DFT results

DFT (r2SCAN) gives ScHfSb (P4/nmm) an average volume per atom of 22.8 Å³/atom. r2SCAN+rVV10 gives Bi3InS6 (R3m) an average volume per atom of 25.2 Å³/atom. DFT (r2SCAN) predicts that ordered Cd0.5Zn0.5Se (P-4m2) has an average volume per atom of 25.6 Å³/atom. DFT (r2SCAN) predicts that CaPtZn (Cmcm) has an average volume per atom of 19.8 Å³/atom. In experiments on Nb3B3C (Cmcm), the volume is 10.47 Å³/atom (diffraction). DFT (r2SCAN) predicts that Nb3B3C (Cmcm) has an average volume per atom of 10.5 Å³/atom. DFT (r2SCAN) predicts that Ho4PdGa12 (Im-3m) has an average volume per atom of 18.3 Å³/atom. Experimentally, BaFeO3 (R3m) has a volume of 13.08 Å³/atom (293 K, diffraction). r2SCAN+rVV10 gives 6H-BaFeO3 (P63/mmc) an average volume per atom of 12.3 Å³/atom. DFT (r2SCAN) predicts that ScFeSi (Pnma) (NSP calculation) has an average volume per atom of 14.5 Å³/atom.